Simulation summary

Crystal	Space group	System	Functional	Remark	Largest spin moment on one atom [μB]	lab value
cubic perovskite potassium iron(II) fluoride	-	point defect O_F, doped with 16.7% oxygen	hybrid DFT (HSE06)	doubtful: the result may have an error that comes from the set-up or the analysis	3.831	-
Li3SbNi2O6	C2/m	-	LDA+U	-	1.668	ordered moment 1.62 μB (for Ni, low-temperature neutron powder diffraction)
cobalt(III) selenide	-	slab cut parallel to the (0001) plane, ≈10 Å thick, Co → Mn substitution at the outermost Co sites	DFT (PBEsol)	doubtful: a label or description may not fit the structure that was computed	2.757	-
manganese(II) nitride	I4/mmm	point defect Se_N, sublattice concentration 1/16	HSE03	doubtful: the result may have an error that comes from the set-up or the analysis	3.656	-
silver ferrite	-	slab cut parallel to the (001) plane, with a thickness of about 10 Å, orientation given in the ordered crystal's own axes	HISS	doubtful: the run may have ended in a false, metastable or unconverged electronic or spin state	2.587	-
InMnF3	Ama2	(100)-oriented surface, film thickness 4.1 Å	hybrid DFT (HSE06)	not the ground state	4.258	-
BaVSn2F8	P-1	(110)-oriented surface, film thickness 10.4 Å	vdW-DF2	-	2.659	-
MgNi2IrO6	R3	-	DFT (r2SCAN)	doubtful	1.370	-